1. ordered AlAs$_{0.5}$Sb$_{0.5}$ (No. 160): revPBE+D3(BJ) volume 25.4 Å³/atom
2. SiC (P-6m2), +1% uniaxial strain along [1-100]: DFT-HSE06 computed smallest direct gap 2.690 eV [measured: unstrained SiC (cubic, F-43m): smallest direct gap 6.0 eV (300 K)]
3. IrCoSi4 (R-3m), at 2 GPa: DFT-PBEsol density of states within about 0.2 eV of the Fermi level 0.329 states/eV per atom
4. GeSi$_{2}$N$_{4}$ (No. 6), under an applied pressure of 5 GPa: DFT-PBE longest distance from Si to its first shell of neighbours 1.771 Å, change in volume -2.230 %
5. CuPt-ordered GaP$_{0.5}$As$_{0.5}$ (No. 160): DFT-PBE elastic Debye temperature 369.7 K
6. ScCu$_{2}$InO$_{4}$ (No. 164): r2SCAN+D3(BJ) volume 13.0 Å³/atom
7. CdZnSeTe (No. 156), uniaxial ε_[1-100] = -4.5%, ε$_{⊥}$ = 0: DFT-PBE energy relative to the unstrained cell 14.09 meV/atom, uniaxial stress, positive in tension -3.358 GPa
8. W$_{2}$MoReS$_{8}$ (No. 187), under an applied pressure of 2 GPa: GFN1-xTB (tight binding) (remark: doubtful: it relaxed to a cell whose proportions differ from the given one's by over 8%) computed band gap 0.00 eV
9. TaNbS2Te2, sheet: PW91 density of states within about 0.2 eV of the Fermi level 0.835 states/eV per atom
10. Mo$_{3}$CrN$_{4}$ (No. 10), (001) biaxial strain, ε = +2%: DFT-PBE (remark: doubtful) computed band gap 0.00 eV
11. PbSnSSe (No. 160), (0001) biaxial strain, ε = -1.6%: LAK (remark: doubtful: it relaxed to a cell whose proportions differ from the given one's by over 8%) energy relative to the unstrained cell 2.869 meV/atom, mean in-plane stress, positive in tension -0.922 GPa
12. Co$_{3}$Fe (No. 221): BLYP computed band gap 0.00 eV
13. Cu$_{2}$InGaO$_{4}$ (No. 164): DFT-PBEsol electron effective mass 0.46 m_e
14. La$_{5}$LuO$_{9}$ (No. 146): DFT-PBEsol (remark: doubtful) electron effective mass 1.23 m_e
15. Cu$_{3}$TaAs$_{2}$I$_{2}$ (No. 35): PET-OMat-S (machine-learned potential) volume 25.7 Å³/atom
16. ordered Hf$_{0.25}$Ti$_{0.75}$O$_{2}$ (No. 10), (001) biaxial strain, ε = -0.5%: SevenNet-0 (machine-learned potential) volume 11.2 Å³/atom
17. SrPbZr$_{2}$S$_{6}$ (No. 25): DFT-PBEsol density 4.459 g/cm³, mean distance to the nearest neighbour 2.541 Å, lattice constant a 4.920 Å, lattice constant b 9.882 Å, lattice constant c 5.129 Å, mean distance from the Sr site to its 4 nearest neighbours 3.108 Å
18. GaAl$_{2}$N$_{3}$ (No. 8), +1.5% (010) biaxial strain, out-of-plane dimension fixed: DFT (LDA) hole mass (harmonic mean over directions) 0.650 m_e
19. V$_{2}$Cr$_{2}$O$_{3}$F$_{9}$ (No. 5): PBE+U formation energy -2.84 eV/atom
20. delta′-NbN (P63/mmc): DFT-r2SCAN volume 10.7 Å³/atom [measured: volume 10.55 Å³/atom (diffraction)]
21. SnScSbTe$_{4}$, atomically thin sheet: DFT (LDA) hole mass (harmonic mean over directions) 0.146 m_e
22. hcp Pd (P63/mmc): BLYP lowest optical phonon at the zone centre (negative if imaginary) 50.84 cm⁻¹
23. In2Al3Sb5 (R3m): r2SCAN+D3(BJ) computed smallest direct gap 1.089 eV
24. wurtzite Si$_{0.5}$Ge$_{0.5}$ (No. 186), (0001) biaxial strain, ε = +2.4%: DFT-r2SCAN lowest optical phonon at the zone centre (negative if imaginary) 79.29 cm⁻¹
25. Cu3Au-type ScPt$_{3}$: DFT-PBEsol density of states within about 0.2 eV of the Fermi level 0.660 states/eV per atom, mean Fermi velocity 3.980 10⁵ m/s, shear modulus (Hill average) 109.2 GPa, Young's modulus (Hill average) 282.7 GPa, elastic constant C11 335.7 GPa, elastic constant C12 176.1 GPa
26. VRuSi (P31m): DFT-PBEsol lowest optical phonon at the zone centre (negative if imaginary) 98.16 cm⁻¹
27. alpha-MgCl$_{2}$, +3% (0001) biaxial strain, out-of-plane dimension fixed: HSE06@PBE computed band gap 6.58 eV [measured: unstrained MgCl2 (R-3m): band gap 9.2 eV]
28. Zr$_{4}$MgAlC$_{2}$ (No. 187): PET-OMat-S (machine-learned potential) elastic constant C44 36.82 GPa
29. ordered SnS$_{0.6}$Te$_{0.4}$ (No. 166): DFT-PBEsol formation energy -0.37 eV/atom
30. Cd$_{3}$Hg$_{3}$Be$_{5}$ZnS$_{12}$ (No. 157), -4.5% (0001) biaxial strain, out-of-plane dimension fixed: GLLB-SC hole mass (harmonic mean over directions) 0.522 m_e
31. ZnSnAs2 (R3m): DFT-PBEsol density of states within about 0.2 eV of the Fermi level 0.084 states/eV per atom
32. Na$_{3}$Er$_{3}$NiAs$_{4}$ (No. 186): DFT-PBE lattice constant a 9.095 Å, lattice constant c 6.895 Å